- CS₁₄ (space group R-3m, no. 166), at 0.5 GPa: rev-vdW-DF2 atomic volume 24.1 Å^3/atom [experiment: CS14 (R-3m) at ambient pressure: volume 25.30 Å³/atom (diffraction)]
- Ca₂Ni₃P₄Pt (space group P-4m2, no. 115): PBEsol atomic volume 14.6 Å^3/atom
- PbSn5Se6 (space group C2/m): MACE-MPA-0 (machine-learned potential) atomic volume 28.1 Å^3/atom
- Hf6NiGa2 (space group P-62m), -1.5% uniaxial strain along [0001]: rSCAN computed VBM–CBM gap 0.00 eV